{"formula": "hexagonal TaFe2", "sg": "P63/mmc", "xc": "DFT (PBE)", "lattice constant a [Å]": 4.786, "lattice constant c [Å]": 7.846, "measured": "a = 4.8, c = 7.84 Å (MgZn2 type (C14))"}
{"formula": "rhombohedral ZnSiCS", "sg": "R3m", "case": "substitutional N on the C site (N_{C}), substitution level 1/7", "xc": "DFT (PBE)", "lattice constant a [Å]": 3.509, "lattice constant c [Å]": 18.62, "mean distance from the doped site to its nearest neighbour [Å]": 1.661, "change in volume per atom [%]": -0.411}
{"formula": "orthorhombic Pb4SnSeTe4", "sg": "Imm2", "xc": "DFT (PBE)", "lattice constant a [Å]": 4.559, "lattice constant b [Å]": 6.460, "lattice constant c [Å]": 22.94, "density [g/cm³]": 7.556, "mean distance to the nearest neighbour [Å]": 3.145, "mean distance from Te to its 6 nearest neighbours [Å]": 3.257}
{"formula": "PtNi3", "case": "slab model of the (111) surface, ca. 8 Å thick", "xc": "DFT (PBE)", "lattice constant a [Å]": 5.167, "mean distance to the nearest neighbour [Å]": 2.543, "height between the outermost atoms [Å]": 6.344}
{"formula": "SiSn", "sg": "Imm2", "xc": "r2SCAN meta-GGA", "lattice constant a [Å]": 4.203, "lattice constant b [Å]": 4.255, "lattice constant c [Å]": 18.15}
{"formula": "InGa4AlP6", "sg": "P3m1", "xc": "r2SCAN meta-GGA", "lattice constant a [Å]": 3.895, "lattice constant c [Å]": 19.32}
{"formula": "InTe", "sg": "P63/mmc", "case": "Pb substituting for In, under -1.2% of biaxial strain in the (0001) plane, 1 in 16", "xc": "PBE+D3(BJ)", "lattice constant a [Å]": 4.258, "lattice constant c [Å]": 17.83, "mean distance from the doped site to its 4 nearest neighbours [Å]": 2.988, "change in volume per atom [%]": 0.217}
{"formula": "LaYO3", "sg": "P21/m", "xc": "DFT (PBEsol)", "lattice constant a [Å]": 5.858, "lattice constant b [Å]": 3.757, "lattice constant c [Å]": 6.618, "density [g/cm³]": 6.290, "mean distance to the nearest neighbour [Å]": 2.273, "β of the conventional cell [°]": 90.67}
{"formula": "orthorhombic GeSiO4", "sg": "Cmmm", "case": "substitutional Ga on the Si site (Ga_{Si}), substitution level 1/4", "xc": "DFT (PBEsol)", "lattice constant a [Å]": 6.158, "lattice constant b [Å]": 6.160, "lattice constant c [Å]": 2.822, "mean distance from the doped site to its 6 nearest neighbours [Å]": 1.939, "change in volume per atom [%]": 3.471}
{"formula": "orthorhombic Ti2SeS", "sg": "Imm2", "xc": "DFT (PBE)", "lattice constant a [Å]": 3.346, "lattice constant b [Å]": 6.626, "lattice constant c [Å]": 5.799}
{"formula": "rhombohedral Li2AgGe", "sg": "R-3m", "xc": "DFT (PBE)", "lattice constant a [Å]": 4.480, "lattice constant c [Å]": 43.09, "density [g/cm³]": 5.171, "mean distance to the nearest neighbour [Å]": 2.645, "shortest distance between two atoms [Å]": 2.568, "measured": "a = 4.442, c = 42.71 Å (150 K, diffraction)"}
{"formula": "Al2Cu", "case": "slab model of the (101) surface, ca. 8 Å thick", "xc": "DFT (PBEsol)", "lattice constant a [Å]": 4.880, "lattice constant b [Å]": 4.880, "mean distance to the nearest neighbour [Å]": 2.489, "height between the outermost atoms [Å]": 6.199}